Computed values

PBE predicts that Al8Cu3Ir (C222) has a lattice constant a of 4.923 Å, a lattice constant b of 8.547 Å and a lattice constant c of 8.688 Å.

In experiments on PtS (P42/mmc), the volume is 18.36 Å³/atom (diffraction). revTPSS predicts that PtS (P42/mmc) has a volume of 18.6 Å³ per atom.

r2SCAN+SOC gives a 2D sheet of Mo3Se8Ta (Cm) (2L) a work function of 5.50 eV.

PBEsol predicts that a (110) slab of CrRu2Si (Fm-3m) (thickness t = 6.2 Å) (remark: not the ground state) has a surface energy of 2.68 J/m².

PBE predicts that a (100) slab of ordered In0.8Al0.2P (I-4) (thickness t = 18.5 Å) has a surface energy of 0.88 J/m².

PBE+D3(BJ) gives a 2D sheet of InTe (R3m) (2L) an electron affinity of 4.08 eV.

As measured, O2Si (phase not stated) has an electron affinity of 0.9 eV. PBEsol predicts that a (0001) slab of alpha-quartz O2Si (P3121) (thickness t = 5.5 Å) has an electron affinity of 4.86 eV.

r2SCAN predicts that Pt on the Ir site in C15 Ir2Sc (25% Pt substitution) has a density of states within about 0.4 eV of the Fermi level of 0.785 states/eV per atom.